Formula & Symmetry & Method & Calculated E$_g$ [eV] & experiment \\
\hline
HfAs$_2$O$_7$ (hafnium pyroarsenate) & R$\bar{3}$, No. 148 & HSE06 & 6.23 & - \\
KNiCl$_3$ (potassium nickel trichloride) & Imma, No. 74 & r²SCANh & 3.32 & - \\
MgCdPN$_3$ & P2$_1$, No. 4 & HSEsol & 3.15 & - \\
WMo$_3$O$_{12}$ & Pm, No. 6 & HSE06 & 2.82 & - \\
hexagonal Tl₂ThF₆ & P6̄2m & HSE06 & 4.70 & - \\
NaHgSBr & Pmma, No. 51 & PBE & 2.43 & - \\
BaBiBS$_4$ & C2/m, No. 12 & DD-r²SCANH with spin-orbit coupling & 2.90 & band gap = 2.34 eV (experimental value quoted from Geng et al.) \\
Ba2SrI6 & P-62m & G0W0 with spin-orbit coupling & 4.44 & - \\
Mn(OH)$_3$·H$_2$O & Pc, No. 7 & r²SCAN & 1.34 & - \\
Li$_2$BaSb$_2$ & I4/mmm, No. 139 & HSE06 & 0.26 & - \\
SrMnN$_2$ & R$\bar{3}$m, No. 166 & HSE06 & 1.47 & - \\
KCrO$_2$ (potassium chromite) & R$\bar{3}$m, No. 166 & PBE & 1.78 & - \\